First-principles data

When Al2 Ge1 Mg1 N4 (Pmn21) is calculated with G0W0 with the Wannier-Mott model (from r²SCAN) (remark: with the binding by the Wannier-Mott model), the computed optical band gap (G0W0-BSE) is 5.34 eV and the G0W0-BSE energy of the first direct exciton is 5.34 eV.

We ran G0W0 with the Wannier-Mott model (from r²SCAN) on gallium(II) sulfide (R-3m) (remark: estimated for the indirect exciton, with the direct one at 2.87 eV, and with the binding by the Wannier-Mott model) and found that its computed optical band gap (G0W0-BSE) is 2.79 eV. As measured, GaS (3-layer polytype, R-3m) has a band gap of 2.55 eV (film, room-temperature photoluminescence).

We ran G0W0 with the Wannier-Mott model (from r²SCAN) on wurtzite-derived magnesium germanium nitride (remark: with the binding by the Wannier-Mott model) and found that its computed optical band gap (G0W0-BSE) is 4.55 eV and its G0W0-BSE energy of the first direct exciton is 4.55 eV. Experiment gives MgGeN2 (Pna21) a band gap of 4.28 eV (film, optical transmittance).

When ordered Mg0.75Zn0.25O (Pm-3m) is calculated with G0W0 with the Bethe-Salpeter equation (from r²SCAN) (remark: estimated for the indirect exciton, with the direct one at 6.11 eV), the computed optical band gap (G0W0-BSE) is 4.82 eV.

We ran G0W0 with the Bethe-Salpeter equation (from r²SCAN) on calcium orthotellurate (P21/c) (remark: estimated for the indirect exciton, with the direct one at 5.39 eV) and found that its computed optical band gap (G0W0-BSE) is 5.07 eV.

When Li1 N3 Si2 (Cmc21) is calculated with G0W0 with the Bethe-Salpeter equation (from r²SCAN) (remark: estimated for the indirect exciton, with the direct one at 7.18 eV), the computed optical band gap (G0W0-BSE) is 6.73 eV. Experiment gives it a band gap of 6.4 eV (powder).

When rock-salt sodium chloride is calculated with G0W0 with the Bethe-Salpeter equation (from r²SCAN), the computed optical band gap (G0W0-BSE) is 7.55 eV, the G0W0-BSE energy of the first direct exciton is 7.55 eV and the computed exciton binding energy Eb accounted for in the optical band gap is 0.98 eV. In the lab, it shows an optical gap of 7.9 eV (lowest absorption peak).

When CaMo5O8 (P21/c) is calculated with G0W0 with the Wannier-Mott model (from r²SCAN) (remark: with the binding by the Wannier-Mott model), the computed optical band gap (G0W0-BSE) is 0.57 eV and the G0W0-BSE energy of the first direct exciton is 0.57 eV.

We ran G0W0 with the Bethe-Salpeter equation (from r²SCAN) on wurtz-kesterite Li2ZnSnS4 and found that its computed optical band gap (G0W0-BSE) is 3.71 eV, its G0W0-BSE energy of the first direct exciton is 3.71 eV and its computed exciton binding energy Eb accounted for in the optical band gap is 0.26 eV. Experiment gives it a band gap of 2.87 eV (powder, diffuse reflectance).

When Ag1 Ca2 O6 Ta1 (P21/m) is calculated with G0W0 with the Bethe-Salpeter equation (from r²SCAN) (remark: estimated for the indirect exciton, with the direct one at 1.69 eV), the computed optical band gap (G0W0-BSE) is 1.53 eV.